Simulation summary

ordered Cs₀.₅K₀.₅Br in Fm3̄m, No. 225 was studied in DFT-r2SCAN, where its density equals 3.768 g/cm³, its mean distance to the nearest neighbour equals 3.621 Å, its lattice constant a equals 8.363 Å and its mean distance from the Cs site to its 8 nearest neighbours equals 3.621 Å. hexagonal InGaO₃ in P6₃/mmc, No. 194 (-2.25% uniaxial strain along [11-20], other dimensions held) was studied in DFT-PBEsol, where its energy relative to the unstrained cell equals 5.308 meV/atom and its uniaxial stress, positive in tension equals -6.674 GPa. Within DFT-HSE06, AuCuIn₂O₄ in P6̄m2, No. 187 (at 4 GPa) is found to have a calculated band gap of 1.31 eV. Within DFT-r2SCAN, TaRuCu4 in F-43m is found to have a Poisson's ratio (Hill average) of 0.336, a longitudinal speed of sound in a polycrystal of 5.291 km/s, a transverse speed of sound in a polycrystal of 2.629 km/s and an elastic Debye temperature of 378.1 K. Ga2SiSe in I-42d was studied in PBEsol+D3(BJ), where its volume equals 22.7 Å³/atom. Within DFT-r2SCAN, SrZn₃In in I4mm, No. 107 is found to have a volume of 22.1 Å³/atom. Within MACE-MPA-0 (machine-learned potential), ZrTiAgIn in P4mm is found to have a lowest optical phonon at the zone centre (negative if imaginary) of 82.03 cm⁻¹. Within DFT-HSE06, BaSr₂Ga₄O₉ in R32, No. 155 is found to have a calculated smallest direct gap of 3.990 eV. Within MS-B86bl, WO2 in Fm-3m (-1% biaxial strain in the (001) plane) is found to have a volume of 10.0 Å³/atom. Measurements on unstrained WO2 (P21/c) find a volume of 11.09 Å³/atom (diffraction). Within DFT-PBEsol, Al₂S₂Se in Imm2, No. 44 (remark: doubtful) is found to have a static permittivity of 8.7. ordered In₀.₅Ga₀.₅Pd in Cmcm, No. 63 was studied in DFT-PBEsol, where its density of states within about 0.2 eV of the Fermi level equals 0.349 states/eV per atom. Within r2SCANh, CuHg₂AlSe₄ in I4̄2m, No. 121 is found to have a calculated smallest direct gap of 0.824 eV. Zn₂HgSe₂Te in Cm, No. 8 was studied in SCAN0, where its calculated band gap equals 0.98 eV. thallium tin triiodide in R3̄, No. 148 was studied in HISS, where its calculated smallest direct gap equals 3.269 eV. CsAgZnSe₂ in I4̄m2, No. 119 was studied in DFT-PBEsol (remark: doubtful: it relaxed to a cell whose proportions differ from the given one's by over 8%), where its volume equals 25.9 Å³/atom. Within MS-B86bl, RuCuTi₂ in Fm3̄m, No. 225 (on the lattice of RuCuAl2) is found to have a density of states within about 0.2 eV of the Fermi level of 0.672 states/eV per atom and a mean Fermi velocity of 3.644 10⁵ m/s.